PBE+D3(BJ) predicts that ordered In0.75Ga0.25Se [P3m1] has a frequency of the lowest Γ-point optical mode (negative values denote imaginary frequencies) of 18.99 cm^-1.
PBE gives hexagonal-diamond Ge [P63/mmc] a frequency of the lowest Γ-point optical mode (negative values denote imaginary frequencies) of 52.97 cm^-1.
PET-OMat-S (machine-learned potential) predicts that ZrCrN2 [P4/mmm] has a mean atomic volume of 11 Å³ per atom.
SCAN predicts that LiPSe2 [Cc] (+2.4% biaxial strain in the (100) plane, other dimensions held) has a calculated band-gap energy of 1.3 eV.
PBEsol predicts that Co5Ni [P2/m] ((001) plane strained biaxially by -0.75%) has a N(E) within ~0.2 eV of EF of 1.083 states/eV per atom, a spin polarization near the Fermi level of -71.83 %, a max. atomic spin moment ms of 1.638 μ_B and a mean biaxial stress (tension positive) of -4.077 GPa.
PBE predicts that Pt5B4 [P63/mmc] has a N(E) within ~0.4 eV of EF of 0.356 states/eV per atom.
PBE predicts that an isolated sheet of TaMoTe4 has an average nearest-neighbor distance of 2.778 angstrom, a geometric thickness (center to center of the outermost atoms) of 4.335 angstrom, a unit cell dimension a of 3.362 angstrom, a length of lattice vector b of 13.06 angstrom and a mean Mo-site bond distance (CN = 8) of 2.819 angstrom.
PBE predicts that wurtzite InN [P63mc] (-3.6% biaxial strain in the (11-20) plane) has a mean atomic volume of 16 Å³ per atom. Measurements on unstrained InN (P63mc) find a volume of 15.39 Å³/atom (diffraction).
LDA predicts that ordered InP0.625As0.375 [Pm] (uniaxially strained by +0.8% along [100]) has a calculated band-gap energy of 0.0 eV.
rev-vdW-DF2 gives W3MoTe8 [Pmm2] (remark: doubtful) an electron effective mass of 0.45 mₑ.
r2SCAN gives Ga5AlAs6 [P3m1] a Debye temperature from elastic constants of 358.0 K.
MS2 predicts that ordered W0.5Mo0.5Co3 [P-6m2] has a N(E) within ~0.2 eV of EF of 0.572 states/eV per atom, a spin polarization near the Fermi level of 27.40 % and a max. atomic spin moment ms of 0.829 μ_B.
PBEsol predicts that ordered PdGe0.5Si0.5 [P21] ((001) plane strained biaxially by -1.6%) has a mean atomic volume of 15 Å³ per atom.
PBEsol gives β-Sn3N4 [P63/m] (starting from the P63 structure) (remark: doubtful: the gap is so narrow that the bands may be crossed or inverted) a calculated band-gap energy of 0.1 eV. As measured, Sn3N4 (γ, spinel, Fd-3m) has a band gap of 1.6 eV (direct, approximate).
HSE06@PBE gives Sn3PtS7Se [R3m] (uniaxially strained by +0.5% along [0001]) a calculated Eg^dir of 1.491 eV.
PBE predicts that La2FeAlO6 [Fm-3m] (remark: doubtful: it includes the strain energy of another functional's geometry) has a heat of formation of -2.8 eV/atom.